Computed values

Q: What does PET-OMat-S (machine-learned potential) give for BaNaSb (space group F-43m, #216)?
A: The volume is 42 Å³/atom.

Task: estimate the DFT-LDA result for Hf5TiS6 (space group P-62m) (+1% biaxial strain in the (0001) plane).
Answer: volume 16 Å³/atom

Q: What does GGA-PBEsol give for AuRu (space group Fddd, #70)?
A: The volume is 15 Å³/atom.

Q: What does GGA-PBEsol give for BaAsF (space group Cmcm, #63) ((001)-plane biaxial strain: -1%)?
A: The volume is 23 Å³/atom.

Q: What does HSE give for Hg4PbSe5 (space group Imm2, #44)?
A: The volume is 31 Å³/atom.

Q: What does PET-MAD-S 1.6 (machine-learned potential) give for Zn2MgO3 (space group P6_3mc, #186)?
A: The volume is 12 Å³/atom.

Task: estimate the PET-MAD-S 1.6 (machine-learned potential) result for CdZn3Zr2Y2 (space group I4mm, #107).
Answer: volume 21 Å³/atom

Task: estimate the r2SCAN+rVV10 result for TiVGe (space group I4/mmm).
Answer: volume 15 Å³/atom

Task: estimate the GGA-PBEsol result for CaGeTeSe (space group P2/m).
Answer: volume 26 Å³/atom

Q: What does PET-MAD-S 1.6 (machine-learned potential) give for Pb2SeTe (space group Pmm2, #25)?
A: The volume is 33 Å³/atom.

Task: estimate the GGA-PBEsol result for WRuCu2 (space group I4/mmm).
Answer: volume 13 Å³/atom

Task: estimate the PET-OMat-S (machine-learned potential) result for ZnTi6As2 (space group P-62m, #189).
Answer: volume 16 Å³/atom

Q: What does DFT-LDA give for GeSi6C (space group R3m) (+1.6% uniaxial strain along [1-100])?
A: The volume is 18 Å³/atom.

Q: What does PET-MAD-S 1.6 (machine-learned potential) give for SnCd2GeP4 (space group I-4, #82)?
A: The volume is 24 Å³/atom.

Q: What does HSE give for AlGa2BSb4 (space group P-42m, #111)?
A: The volume is 26 Å³/atom.

Q: What does r²SCAN give for Ca2BeN2 (space group I4/mmm)?
A: The volume is 15 Å³/atom.

Experiment gives unstrained Ga2Se2Te (I41md) a volume of 28.26 Å³/atom (diffraction).
Task: estimate the GGA-PBEsol result for Ga2Se2Te (space group I4_1md, #109) ((110)-plane biaxial strain: -1.5%).
Answer: volume 28 Å³/atom

Q: What does GGA-PBEsol give for GaTi3C (space group Cmcm, #63) (-1.6% uniaxial strain parallel to [001])?
A: The volume is 14 Å³/atom.

Q: What does HSE give for ZnCdMgSe3 (space group P3m1, #156)?
A: The volume is 26 Å³/atom.

Q: What does WC give for PbSrNa2Cl6 (space group R3, #146)?
A: The volume is 29 Å³/atom.

In the lab, unstrained Nb3In (Pm-3n) shows a volume of 18.64 Å³/atom (diffraction).
Task: estimate the HSE result for Nb3In (space group Pm-3n) (-0.5% biaxial strain in the (110) plane).
Answer: volume 19 Å³/atom

Q: What does HSE give for La3Te2S (space group P-3m1, #164)?
A: The volume is 31 Å³/atom.

Task: estimate the r2SCAN+rVV10 result for Ga2Hg2S3Se (space group Cm, #8).
Answer: volume 24 Å³/atom

Task: estimate the MACE-MPA-0 (machine-learned potential) result for Al2VZr (space group P4/mmm, #123).
Answer: volume 17 Å³/atom

Task: estimate the OFR2 result for Au5Sc (space group P-62m, #189).
Answer: volume 18 Å³/atom

Task: estimate the r2SCAN-L result for MgAgCl3 (space group P-31m).
Answer: volume 23 Å³/atom

Q: What does mBEEF give for PtCo2Ti (space group P4/mmm, #123) ((001)-plane biaxial strain: -0.75%) (remark: doubtful)?
A: The volume is 13 Å³/atom.

Q: What does PET-OMat-S (machine-learned potential) give for AlCuSm2 (space group P4/mmm, #123)?
A: The volume is 24 Å³/atom.

Q: What does CAM-B3LYP give for RuPbTeO6 (space group P312, #149) (P = 2.5 GPa)?
A: The volume is 14 Å³/atom.

Task: estimate the GGA-PBEsol result for MoTa4NbC6 (space group P3m1).
Answer: volume 11 Å³/atom

Task: estimate the r²SCAN result for AuAgRb2Te2 (space group P-6m2, #187).
Answer: volume 34 Å³/atom

Q: What does r²SCAN give for AlGaTaTi (space group Pmmm, #47)?
A: The volume is 16 Å³/atom.